Crystal; Symmetry; Case; Method; Remark; Result; measured
LiC; Immm, #71; -0.75% biaxial strain parallel to (100); PBE; -; V/N 12 Å³/atom; unstrained LiC (Immm): volume 11.99 Å³/atom (diffraction)
TiVCN; R3m, #160; [0001] axis strained uniaxially by -0.5%; LDA; -; V/N 9 Å³/atom; -
Bi2Sb4Te9; -; nanosheet, under an in-plane biaxial strain of +2%; PBE; -; E_vac − E_VBM 5.2 eV; -
Ta2SnCGe2; I-4m2, #119; -; LAK; -; formation enthalpy 0.3 eV atom⁻¹; -
NbLaBa2O6; C2/m, #12; -2% biaxial strain parallel to (001); PBEsol; -; "first-shell O bond distance (max.) 1.996 Å; lattice strain perpendicular to the (001) planes 2.107 %"; -
ReSnSe4; P-6m2, #187; -; PBE+D3(BJ); -; V/N 22 Å³/atom; -
GeSi2N4; P2_1/m, #11; +1% biaxial strain parallel to (001); HSE06@PBE; -; calculated band gap 4.8 eV; -
ordered Ta0.5Nb0.5C; P4/mmm, #123; [110] axis strained uniaxially by +1.5%; r2SCAN; -; V/N 11 Å³/atom; -
AuMnZr; C2/m, #12; -1% biaxial strain parallel to (010); PBEsol; -; "first-shell Au bond distance (max.) 3.106 Å; lattice strain perpendicular to the (010) planes 1.660 %"; -
Ti3TaSi3Ge; Pm, #6; +3.6% shear deformation between [100] and [010]; PBEsol; -; "mean NN distance 2.574 Å; minimum distance from Ta to its nearest neighbors 2.576 Å; first-shell Ta bond distance (max.) 2.945 Å"; -
ordered ZnGa0.5Al1.5O4; Cm, #8; -; PBE; -; V/N 10 Å³/atom; -
ReMo2WS8; Pmm2, #25; [010] axis strained uniaxially by -1.2%; rev-vdW-DF2; -; "electronic density of states near the Fermi level (within about 0.4 eV) 0.241 states/eV per atom; total energy per atom referenced to zero strain 0.605 meV per atom; longitudinal stress in uniaxial tension (+) or compression (−) -0.696 GPa"; -
ordered Hg0.25Zn0.75S; P-4m2, #115; +1.2% biaxial strain parallel to (001); Stillinger-Weber (force field); -; "total energy per atom referenced to zero strain 1.768 meV per atom; mean biaxial stress (tension positive) 1.158 GPa"; -
AlGa5As6; Cm, #8; -; PBE; -; formation enthalpy -0.4 eV atom⁻¹; -
CoScO3; P4mm, #99; under an applied pressure of 3 GPa; PBEsol; -; total magnetic moment per atom 0.4 μ_B/atom; -
Si4Ge3Sn; P3m1; -; optB88-vdW; -; electronic density of states near the Fermi level (within about 0.2 eV) 0.056 states/eV per atom; -
Nb2MgO6; P-42_1m, #113; [110] axis strained uniaxially by +1.5%; MACE-MPA-0 (machine-learned potential); -; "total energy per atom referenced to zero strain 2.378 meV per atom; longitudinal stress in uniaxial tension (+) or compression (−) 4.152 GPa"; -
Cu2CaO2; I4_1/amd, #141; under an applied pressure of 10 GPa; PBE; -; "lattice parameter a 5.044 Å; c-axis lattice parameter 9.581 Å; density ρ 5.426 g/cm³; mean NN distance 1.928 Å; minimum distance from Cu to its nearest neighbors 1.851 Å; first-shell Cu bond distance (max.) 1.851 Å"; -
ordered Mg0.5Hg0.5S; P-4m2, #115; -1.2% biaxial strain parallel to (001); PBEsol; -; calculated direct band gap 1.073 eV; -
TaNb2PO10; Pm; -; MS2; doubtful; hole effective mass m_h* harmonically averaged over directions 6.878 m0; -
Sn3TiS8; R-3m, #166; -; PW91; -; θ_D from the mean sound velocity 281.9 K; -
W3K2O9; P-3m1, #164; -; MACE-MPA-0 (machine-learned potential); -; V/N 13 Å³/atom; -
ZrSi2; Cmcm, #63; +3.6% biaxial strain parallel to (001); r2SCAN+rVV10; -; electronic density of states near the Fermi level (within about 0.2 eV) 0.266 states/eV per atom; -
low quartz (SiO2); -; +1.5% biaxial strain parallel to (0001); r2SCAN; doubtful; hole effective mass m_h* harmonically averaged over directions 3.528 m0; -